Measurements on unstrained O2Ti (I41/amd) find a volume of 11.37 Å³/atom (298 K, diffraction).
Task: estimate the PET-OMat-S (machine-learned potential) result for anatase O2Ti (space group #141) (biaxially strained by -1.6% in the (001) plane).
Answer: volume 11.6 Å³ per atom

Q: What does MS0 give for rhombohedral Al3As5B2 (space group #160) ((10-10) in-plane biaxial strain of +2.4%, no out-of-plane cell relaxation)?
A: The computed band gap is 0.95 eV.

Experimentally, Lu2O7V2 (Fd-3m) at ambient pressure has an ordered moment of 0.95 μB (powder, for V, 5 K, SQUID saturation moment per V).
Task: estimate the revTPSS result for pyrochlore Lu2O7V2 (pressure: 9 GPa).
Answer: density of states within about 0.4 eV of the Fermi level 0.302 states/eV per atom, spin polarisation near the Fermi level 99.10 % and largest spin moment on one atom 0.973 μB

Q: What does DFT-r2SCAN give for monoclinic Ba2BrI3O8 (space group #5)?
A: The volume is 21.0 Å³ per atom.